DFT results

Q: What does PET-MAD-S 1.6 (machine-learned potential) give for PtAg2 in I4/mmm, No. 139?
A: The cell volume per atom is 16.6 Å³/atom.

Q: What does r2SCAN give for Pd5PtAg2 in P2/m, No. 10?
A: The density of states N(E) averaged over approximately E_F ± 0.4 eV is 1.184 states/eV per atom, the highest zone-center phonon frequency of the computed cell is 213.1 cm^-1 and the ΔH_mix relative to Pt3Ag (R-3m) and Pd3Ag (R-3m) is -11.09 meV/atom.

Q: What does PET-MAD-S 1.6 (machine-learned potential) give for AlB2-type tantalum diboride in P6/mmm, No. 191 (-2% axial strain in the [11-20] direction)?
A: The cell volume per atom is 9.0 Å³/atom.
As measured, unstrained TaB2 (P6/mmm) has a volume of 8.93 Å³/atom (diffraction).

Task: estimate the PET-OMAD-S (machine-learned potential) result for TiRuRhAl in P4mm, No. 99.
Answer: K_0 202 GPa